{"compound": "GaAl2BN4", "space_group": "No. 82", "system": "at p = 2 GPa", "method": "M05", "calculated band gap [eV]": 5.18}
{"compound": "Pd2Cd5Cu", "space_group": "No. 65", "system": "keeping the Pd2Cd5Au lattice", "method": "r2SCAN+SOC", "density of states within about 0.2 eV of the Fermi level [states/eV per atom]": 0.317}
{"compound": "NaC", "space_group": "No. 189", "method": "DD-PBE0", "calculated smallest direct gap [eV]": 6.243}
{"compound": "Mg2Al2S2Se3", "space_group": "No. 164", "system": "uniaxial ε_[1-100] = -4.5%, ε⊥ = 0", "method": "HSE06+D3", "calculated band gap [eV]": 1.93}
{"compound": "chalcostibite CuSbS2", "space_group": "Pnma", "system": "+2.4% biaxial strain in the (100) plane", "expt.": "unstrained CuSbS2 (Pnma): band gap = 1.5 eV (approximate)", "method": "r2SCAN", "calculated band gap [eV]": 0.69}
{"compound": "rock-salt ZnO", "system": "under uniaxial strain of -0.75% in the [001] direction", "expt.": "unstrained ZnO (P63mc): volume = 11.80 Å³/atom (diffraction)", "method": "PBEsol", "volume [Å³/atom]": 9.7}
{"compound": "Sr3GaO", "space_group": "Pm-3m", "method": "HSE06", "volume [Å³/atom]": 27.2}
{"compound": "Mo2CuRh", "space_group": "No. 139", "method": "r2SCAN", "formation energy [eV/atom]": 0.09}
{"compound": "YCr2SiP", "space_group": "No. 107", "method": "r2SCAN+SOC", "remark": "not the ground state", "density of states within about 0.2 eV of the Fermi level [states/eV per atom]": 0.590, "largest spin moment on one atom [μB]": 2.474, "largest orbital moment on one atom, in size [μB]": 0.006}
{"compound": "K2FeGeTe4", "space_group": "No. 121", "method": "HSE06", "remark": "doubtful: the cell isn't fully relaxed", "formation energy [eV/atom]": -0.64}
{"compound": "CaPb4Se4S", "space_group": "I4/m", "method": "r2SCAN", "volume [Å³/atom]": 28.4}
{"compound": "NbTe2Br2", "space_group": "No. 2", "system": "(001)-plane biaxial strain: +4.5%", "method": "rVV10", "volume [Å³/atom]": 31.6}